{"compound": "orthorhombic SiS2", "method": "r2SCAN+D3(BJ)", "lattice constant a [Å]": 5.488, "lattice constant b [Å]": 9.582, "lattice constant c [Å]": 5.512, "density [g/cm³]": 2.113, "mean distance to the nearest neighbour [Å]": 2.128, "measured": "a = 5.564 Å (structure determination, on the paper's own axes), density = 2020 kg/m³ (298 K)"}
{"compound": "InTeS", "space_group": "Cmcm", "method": "r2SCAN", "energy of formation [eV/atom]": -0.46}